According to PBEsol, Zn substituting for Ag (5-fold site) in La2Ag3InAl4 [P-4m2] (1 in 12) has a substitutional energy of -0.15 eV. At the SevenNet-l3i5 (machine-learned potential) level, orthorhombic Sc<sub>3</sub>PdO [#63] shows an E<sub>f</sub> of -1.51 eV/atom. According to MS1, a Ba-for-Rb substitution in tetragonal RbLiTe [#129] (1 of 16 replaced) has a highest spin moment of any atom of 0.070 μ_B. At the r2SCAN+SOC level, orthorhombic TaTiNbMo<sub>5</sub> [#42] shows a density of states within about 0.4 eV of the Fermi energy of 0.730 states/eV per atom. At the PBEsol level, the cubic Fe<sub>3</sub>As(1 1 1) surface [#221] (film thickness 6.2 Å) shows a density of states within about 0.2 eV of the Fermi energy of 0.815 states/eV per atom, a spin polarisation of the electronic states near the Fermi level of 5.52 %, a highest spin moment of any atom of 2.413 μ_B, a magnetocrystalline anisotropy energy E<sub>MCA</sub> (positive favors an easy axis) of 0.055 meV atom⁻¹, a MAE per unit area of the film (positive for easy axis) of 0.471 mJ/m² and an orbital moment m<sub>orb</sub> of the most strongly magnetic element of 0.055 μ_B. At the MS0 level, rhombohedral CaSn<sub>2</sub> [#166] shows a density of states within about 0.2 eV of the Fermi energy of 0.181 states/eV per atom and an average Fermi velocity of 4.531 10⁵ m/s. At the r2SCAN level, the (010) surface of NbW2Mo [Immm] (4.5 Å film) shows a γ<sub>surf</sub> of 3.08 J m⁻². According to DSH, orthorhombic Cs<sub>2</sub>PtSSe [#44] has a calculated widest gap in the density of states around E<sub>F</sub> of 3.055 eV and a calculated E<sub>LUMO</sub> − E<sub>HOMO</sub> of 3.055 eV. At the vdW-DF-cx level, a sheet of Cu2VS4 (remark: doubtful) shows a work function of 5.90 eV. According to r2SCAN+SOC, the orthorhombic SrLa<sub>7</sub>(1 0 0) surface [#71] (film thickness 9.2 Å) has a density of states within about 0.2 eV of the Fermi energy of 1.551 states/eV per atom. At the r2SCAN+D3(BJ) level, MgTiPd [P4/nmm] shows a density of states within about 0.4 eV of the Fermi energy of 0.549 states/eV per atom. At the HSE06 level, the tetragonal Co<sub>4</sub>Ni<sub>5</sub>(0 0 1) surface [#139] (film thickness 6.9 Å) (remark: doubtful: the run may have ended in a false, metastable or unconverged electronic or spin state) shows a net magnetization of 1.39 Bohr magnetons per atom. According to r2SCAN+rVV10, a Sn-for-Ga substitution in tetragonal Fe<sub>4</sub>CoGa [#123] (1 of 4 replaced) has a substitutional energy of 1.23 eV. At the HSEsol level, the (110) surface of Zr5Zn [P4/mmm] (8.9 Å film) shows a calculated electronic band gap of 0.00 eV. At the PBEsol level, trigonal AgCuAl<sub>3</sub> [#164] shows an average volume per atom of 16.0 A^3/atom. According to PBEsol, Li substituting for Ga in Zr4GaSi [I422] (1 in 4) has a substitutional energy of 2.53 eV. At the r2SCAN+rVV10 level, Si substituting for O (site 5 of 5) in Y2GeO5 [C2/c] (1 in 20) shows a substitutional energy of 7.83 eV. According to HSE06, a Sb-for-Ti substitution (3-fold site) in hexagonal titanium aluminum carbide 312 [#194] (1 of 24 replaced) has a substitutional energy of 5.06 eV. According to HSE12s, the monoclinic La<sub>3</sub>PSe<sub>2</sub>(0 1 0) surface [#12] (film thickness 19.1 Å) has a calculated electronic band gap of 0.00 eV. According to HSE06, monoclinic HZn<sub>2</sub>BO<sub>4</sub> [#4] has a lattice parameter a of 5.780 Å, a unit-cell parameter b of 4.939 Å, a unit-cell edge length c of 7.137 Å and a lattice parameter β (conventional cell) of 100.6 deg. In the lab, it shows a = 5.731, b = 4.952, c = 6.881 Å (single crystal, 293 K, single-crystal X-ray diffraction, on the paper's own axes). According to HSE06, a W-for-Rh substitution in L12 TaRh<sub>3</sub> [#221] (1 of 24 replaced) has a substitutional energy of 1.51 eV. According to LDA, the calcium carbonate-IIIb(0 1 0) surface (film thickness 12.1 Å) has an electron affinity χ of 2.16 eV. At the vdW-DF level, monoclinic Hf<sub>3</sub>S<sub>2</sub>SeTe<sub>3</sub> [#8] shows a density of states within about 0.4 eV of the Fermi energy of 0.171 states/eV per atom. According to LDA, CsKC2 [Pnma] (remark: doubtful: it includes the strain energy of another functional's geometry) has an E<sub>f</sub> of 0.45 eV/atom.